{"formula": "TiGeO₄", "sg": "Cmmm", "xc": "PBEsol", "computed band gap [eV]": 1.21}
{"formula": "AcN", "sg": "P63mc", "case": "+0.75% biaxial strain in the (0001) plane", "xc": "PBEsol", "remark": "without LO-TO splitting", "highest zone-center phonon [cm⁻¹]": 371}
{"formula": "AuCu₃Sn₄ intermetallic", "sg": "C2", "case": "(001) in-plane biaxial strain of -0.5%", "xc": "r²SCAN", "longest distance from Au to its first shell of neighbours [Å]": 2.814, "strain normal to the (001) plane [%]": 0.474}
{"formula": "titanium vanadium silicide TiVSi₂", "sg": "Pmmm", "xc": "PBEsol", "remark": "doubtful: it includes the strain energy of another functional's geometry", "formation energy [eV per atom]": -0.49}
{"formula": "gallium mononitride", "xc": "PBEsol", "shear modulus (Hill average) [GPa]": 108.1, "Young's modulus (Hill average) [GPa]": 272.4, "elastic constant C11 [GPa]": 346.2, "elastic constant C12 [GPa]": 128.0, "elastic constant C13 [GPa]": 92.28, "measured": "shear modulus 118 GPa, Young's modulus 323 GPa (single crystal, 298 K), C11 374 GPa (wurtzite), C12 145 GPa (298 K), C13 106 GPa (single crystal, 300 K)"}
{"formula": "cadmium tin oxide CdSnO₂", "sg": "P4mm", "xc": "CHGNet 0.3.0+D3(BJ) (machine-learned potential)", "remark": "without LO-TO splitting", "highest zone-center phonon [cm⁻¹]": 343}
{"formula": "ordered MgSe₀.₂₅Te₀.₇₅", "sg": "Pmm2", "xc": "LDA", "computed band gap [eV]": 1.85}
{"formula": "molybdenum chromium oxide MoCrO₆", "sg": "Pm", "xc": "PET-OMAD-S+D3(BJ) (machine-learned potential)", "remark": "without LO-TO splitting", "highest zone-center phonon [cm⁻¹]": 1043}